YZrP2 (C2/m) / r2SCAN+SOC / electronic density of states near the Fermi level (within about 0.4 eV): 0.363 states/eV per atom
indium copper oxide In2CuO4 (P4/ncc, tetragonal), cell parameters taken from Bi2CuO4 / PBEsol / electronic density of states near the Fermi level (within about 0.4 eV): 0.172 states/eV per atom / spin polarisation in the vicinity of the Fermi level: 72.69 % / max. atomic spin moment m_s: 0.541 μ_B
silver copper gold antimonide Ag4CuAu3Sb4 (I-42m, tetragonal) / PBEsol+D3 / electronic density of states near the Fermi level (within about 0.4 eV): 0.305 states/eV per atom
Nb10CoRh intermetallic (C2/m, monoclinic), +3% isotropic strain within the (100) plane / r2SCAN / electronic density of states near the Fermi level (within about 0.4 eV): 0.957 states/eV per atom / total energy per atom referenced to zero strain: 23.00 meV per atom / average in-plane stress (σ_xx + σ_yy)/2 (tensile > 0): 6.909 GPa
TaNb2IrNi2 intermetallic (I4/mmm, tetragonal) / SOGGA / electronic density of states near the Fermi level (within about 0.4 eV): 0.911 states/eV per atom / mixing enthalpy with respect to P4/mmm Nb3IrNi2 and P4/mmm Ta3IrNi2: -1.632 meV per atom
magnesium indium oxide MgIn3O (Pm-3m, cubic) / PBEsol / electronic density of states near the Fermi level (within about 0.4 eV): 0.472 states/eV per atom / maximum zone-centre phonon frequency ω_max of the modelled cell: 246.1 cm^-1
lutetium scandium indium sulfide LuScIn4S8 (C2/m, monoclinic) / SG4 / electronic density of states near the Fermi level (within about 0.4 eV): 0.375 states/eV per atom / mixing enthalpy with respect to Imma ScIn2S4 and Imma LuIn2S4: 1.404 meV per atom
pyrochlore Lu2V2O7 (Fd-3m), at 6 GPa / PBEsol / electronic density of states near the Fermi level (within about 0.4 eV): 0.474 states/eV per atom / spin polarisation in the vicinity of the Fermi level: 97.43 % / max. atomic spin moment m_s: 0.853 μ_B; vs lab value: Lu2V2O7 (Fd-3m) at ambient pressure: ordered moment 0.95 μB (powder, for V, 5 K, SQUID saturation moment per V)